Computed values

According to r2SCAN+U, triclinic Fe2NbO24P6Ti3 (P1) has a bandgap pressure coefficient α_P of 6.0 meV/GPa, a theoretical band-gap deformation potential dE_g/d ln V of -0.81 eV, a theoretical dE_g^dir/d ln V of -0.76 eV, a slope of ln(magnetic moment) vs. ln(volume) of 0.08 and a modulus of hydrostatic compression of 135 GPa.
According to r2SCAN+rVV10, tetragonal ordered Ba0.5Sr0.5Te (P4/mmm) has a bandgap pressure coefficient α_P of -66.3 meV/GPa, a theoretical band-gap deformation potential dE_g/d ln V of 2.27 eV, a theoretical dE_g^dir/d ln V of 2.27 eV and a modulus of hydrostatic compression of 34.2 GPa.
At the r2SCAN level, trigonal B3BaCsO6 (P321) shows a bandgap pressure coefficient α_P of 67.2 meV/GPa, a theoretical band-gap deformation potential dE_g/d ln V of -2.47 eV, a theoretical dE_g^dir/d ln V of -2.47 eV and a modulus of hydrostatic compression of 36.8 GPa.
At the r2SCAN+rVV10 level, orthorhombic AuLaSSrTe2 (Cmcm) shows a bandgap pressure coefficient α_P of -27.6 meV/GPa, a theoretical band-gap deformation potential dE_g/d ln V of 1.37 eV, a theoretical dE_g^dir/d ln V of 0.36 eV and a modulus of hydrostatic compression of 49.5 GPa.
At the r2SCAN+rVV10 level, orthorhombic F3H4NOTi (Pma2) shows a bandgap pressure coefficient α_P of 15.5 meV/GPa, a theoretical band-gap deformation potential dE_g/d ln V of -0.86 eV, a theoretical dE_g^dir/d ln V of -0.91 eV and a modulus of hydrostatic compression of 55.4 GPa.
According to r2SCAN+rVV10, triclinic GeS3Tl2 (P-1) has a bandgap pressure coefficient α_P of -131 meV/GPa, a theoretical band-gap deformation potential dE_g/d ln V of 2.79 eV, a theoretical dE_g^dir/d ln V of 3.62 eV and a modulus of hydrostatic compression of 21.2 GPa.
According to r2SCAN, CoSi (Pnma) has a bandgap pressure coefficient α_P of -18.7 meV/GPa, a theoretical band-gap deformation potential dE_g/d ln V of 3.52 eV, a theoretical dE_g^dir/d ln V of 1.19 eV, a slope of ln(magnetic moment) vs. ln(volume) of 2.75 and a modulus of hydrostatic compression of 188 GPa. Measurements on CoSi (P213) find a bulk modulus of 207 GPa.
At the r2SCAN level, Ba2TmRuO6 (Fm-3m) (remark: 4f levels left out; 4f moments left out) shows a bandgap pressure coefficient α_P of -9.2 meV/GPa, a theoretical band-gap deformation potential dE_g/d ln V of 1.43 eV, a theoretical dE_g^dir/d ln V of 1.23 eV, a slope of ln(magnetic moment) vs. ln(volume) of 0.16 and a modulus of hydrostatic compression of 155 GPa.
At the r2SCAN+rVV10 level, trigonal Br6Na3Sc (P-31c) shows a bandgap pressure coefficient α_P of -20.9 meV/GPa, a theoretical band-gap deformation potential dE_g/d ln V of 0.41 eV, a theoretical dE_g^dir/d ln V of 0.41 eV and a modulus of hydrostatic compression of 19.8 GPa.
At the r2SCAN+U level, orthorhombic FeO7SbY2 (Imma) shows a bandgap pressure coefficient α_P of 0.3 meV/GPa, a theoretical band-gap deformation potential dE_g/d ln V of -0.05 eV, a theoretical dE_g^dir/d ln V of 0.34 eV, a slope of ln(magnetic moment) vs. ln(volume) of 0.05 and a modulus of hydrostatic compression of 188 GPa.
At the r2SCAN+rVV10 level, hexagonal AsCs2Na (P63/mmc) shows a bandgap pressure coefficient α_P of 145 meV/GPa, a theoretical band-gap deformation potential dE_g/d ln V of -1.99 eV, a theoretical dE_g^dir/d ln V of -2.17 eV and a modulus of hydrostatic compression of 13.7 GPa.
At the r2SCAN+rVV10 level, C6H6N4O2 (P-1) shows a bandgap pressure coefficient α_P of -49.2 meV/GPa, a theoretical band-gap deformation potential dE_g/d ln V of 0.93 eV, a theoretical dE_g^dir/d ln V of 1.09 eV and a modulus of hydrostatic compression of 18.9 GPa.
At the r2SCAN level, rhombohedral BH6Li2N (R-3) shows a bandgap pressure coefficient α_P of 10.3 meV/GPa, a theoretical band-gap deformation potential dE_g/d ln V of -0.14 eV, a theoretical dE_g^dir/d ln V of -0.08 eV and a modulus of hydrostatic compression of 14.1 GPa.
At the r2SCAN+U+rVV10 level, trigonal H4N2O3W (P3221) shows a bandgap pressure coefficient α_P of -33.0 meV/GPa, a theoretical band-gap deformation potential dE_g/d ln V of 1.26 eV, a theoretical dE_g^dir/d ln V of 0.90 eV and a modulus of hydrostatic compression of 38.2 GPa.
At the r2SCAN level, rhombohedral F6KRh (R-3) shows a bandgap pressure coefficient α_P of -14.2 meV/GPa, a theoretical band-gap deformation potential dE_g/d ln V of 0.29 eV, a theoretical dE_g^dir/d ln V of 0.16 eV, a slope of ln(magnetic moment) vs. ln(volume) of 0.06 and a modulus of hydrostatic compression of 20.7 GPa.
According to r2SCAN, trigonal CrO6TeZn (P-31c) has a bandgap pressure coefficient α_P of -14.9 meV/GPa, a theoretical band-gap deformation potential dE_g/d ln V of 2.04 eV, a theoretical dE_g^dir/d ln V of 2.02 eV, a slope of ln(magnetic moment) vs. ln(volume) of 0.19 and a modulus of hydrostatic compression of 137 GPa.
According to r2SCAN+rVV10, monoclinic KS3 (P21/c) has a bandgap pressure coefficient α_P of -79.8 meV/GPa, a theoretical band-gap deformation potential dE_g/d ln V of 1.13 eV, a theoretical dE_g^dir/d ln V of 0.95 eV and a modulus of hydrostatic compression of 14.1 GPa.
According to r2SCAN, monoclinic ordered Mg0.5Hg0.5O (C2/c) has a bandgap pressure coefficient α_P of 19.1 meV/GPa, a theoretical band-gap deformation potential dE_g/d ln V of -1.86 eV, a theoretical dE_g^dir/d ln V of -3.28 eV and a modulus of hydrostatic compression of 97.6 GPa.
According to r2SCAN+U, orthorhombic NiO6Pt2Zn (Cmmm) has a bandgap pressure coefficient α_P of 8.9 meV/GPa, a theoretical band-gap deformation potential dE_g/d ln V of -2.01 eV, a theoretical dE_g^dir/d ln V of -3.42 eV and a modulus of hydrostatic compression of 226 GPa.
According to r2SCAN+U, triclinic CaF6Fe (P-1) has a bandgap pressure coefficient α_P of 16.3 meV/GPa, a theoretical band-gap deformation potential dE_g/d ln V of -0.23 eV, a theoretical dE_g^dir/d ln V of -0.41 eV, a slope of ln(magnetic moment) vs. ln(volume) of 0.04 and a modulus of hydrostatic compression of 14.3 GPa.
According to r2SCAN+U+rVV10, rhombohedral Cl6MnNa2 (R-3) has a bandgap pressure coefficient α_P of -81.3 meV/GPa, a theoretical band-gap deformation potential dE_g/d ln V of 1.42 eV, a theoretical dE_g^dir/d ln V of 0.57 eV, a slope of ln(magnetic moment) vs. ln(volume) of 0.18 and a modulus of hydrostatic compression of 17.4 GPa.
At the r2SCAN level, rhombohedral nitrate of potash (R3m) shows a bandgap pressure coefficient α_P of 7.7 meV/GPa, a theoretical band-gap deformation potential dE_g/d ln V of -0.11 eV, a theoretical dE_g^dir/d ln V of -0.11 eV and a modulus of hydrostatic compression of 14.7 GPa.
At the r2SCAN level, Ag5Zn2F12 (C2/m) shows a bandgap pressure coefficient α_P of -25.8 meV/GPa, a theoretical band-gap deformation potential dE_g/d ln V of 1.20 eV, a theoretical dE_g^dir/d ln V of 1.18 eV, a slope of ln(magnetic moment) vs. ln(volume) of 0.35 and a modulus of hydrostatic compression of 46.7 GPa.
According to r2SCAN+U, monoclinic F8NiSr2 (C2/m) has a bandgap pressure coefficient α_P of -17.4 meV/GPa, a theoretical band-gap deformation potential dE_g/d ln V of 1.03 eV, a theoretical dE_g^dir/d ln V of 0.95 eV and a modulus of hydrostatic compression of 59.3 GPa.